Calculated properties

rock-salt VN
functional: DFT-PBEsol
spin magnetic moment of V: 0.00 μB

V2NaO4 (C2/c)
functional: r2SCAN0
spin magnetic moment of V: 1.17 μB

V4AlS8 (F-43m), r2SCAN-optimized structure
functional: PBEsol with its own U and V
spin magnetic moment of V: 1.78 μB

Magnéli phase V5O9 (P-1)
functional: PBE+D3
spin magnetic moment of V: 1.21 μB

V5Ge3 (I4/mcm)
functional: BEEF-vdW
spin magnetic moment of V: 0.00 μB

VLaI5O16 (P21/c)
functional: revPBE
spin magnetic moment of V: 0.66 μB

VCl3 (R-3)
functional: revPBE+D3
spin magnetic moment of V: 1.69 μB

V2CAs MAX phase
functional: BEEF-vdW
spin magnetic moment of V: 0.00 μB

VMoO5 (P4/n)
functional: BLYP
spin magnetic moment of V: 0.51 μB
expt.: ordered moment = 0.41 μB (for V, 2 K, neutron powder diffraction)

D022 Ni3V (I4/mmm)
functional: BEEF-vdW
spin magnetic moment of V: 0.00 μB
spin magnetic moment of Ni: 0.00 μB

Heusler SnVNi2 (Fm-3m)
functional: revPBE+D3
spin magnetic moment of V: 0.97 μB

Magnéli phase V4O7
functional: MS2
spin magnetic moment of V: 1.38 μB